ordered Ta1.5Nb1.5Zn2 in Amm2 by GGA-PBE => volume 16.6 Å³/atom
Cd5Se2Te3 in I-4m2, at 2 GPa by HSE => calculated minimum direct band gap 1.385 eV
TiS2 in P-3m1, +1% biaxial strain in the (0001) plane by GFN1-xTB (tight binding) (remark: doubtful: it relaxed to a cell whose proportions differ from the given one's by over 8%) => volume 17.6 Å³/atom [measured: unstrained TiS2 (P-3m1): volume 19.14 Å³/atom (diffraction)]
gallium(II) sulfide, two-dimensional (2D) nanosheet by GGA-PBE => VBM depth below vacuum 6.22 eV
potassium lanthanum ruthenium oxide KLaRu2O6 in P4/mmm by GGA-PBEsol => mass density 6.635 g/cc, mean nearest-neighbour distance 2.091 angstrom, cell parameter a 3.949 angstrom, lattice parameter c 7.640 angstrom, mean distance between the potassium site and the 12 closest atoms 2.868 angstrom
Sr2ZrSnO6 in P4/m by GGA-PBEsol => volume 13.5 Å³/atom
ordered GaP0.5As0.5 in Pmn2_1 by GGA-PBEsol => volume 21.3 Å³/atom
cubic PbTiO3 in Pm-3m, at 16 GPa by GGA-PBE => cell parameter a 3.865 angstrom, mass density 8.714 g/cc, mean nearest-neighbour distance 2.093 angstrom, min. O–1NN distance 1.933 angstrom, maximum distance from O to its first-shell neighbors 1.933 angstrom, ΔV/V0 -7.500 % [measured: PbTiO3 (P4mm) at ambient pressure: density 7.78 g/cm³ (ceramic); PbTiO3 (cubic, Pm-3m) at ambient pressure: a = 3.97 Å]
SrCaZrTiO6 in P-421m by MACE-MPA-0 (machine-learned potential) => volume 12.9 Å³/atom
ordered ZnSn0.5Si0.5O3 in R3 by MACE-MPA-0+D3(BJ) (machine-learned potential) => B0 155 GPa
ordered CdBiS2I0.5Br0.5 in Cm, ε_biax = +1.2% in the (001) plane by GGA-PBEsol => calculated energy gap 1.61 eV
α-quartz GeO2 in P3121 by LDA => volume 12.9 Å³/atom [measured: volume 13.53 Å³/atom (diffraction)]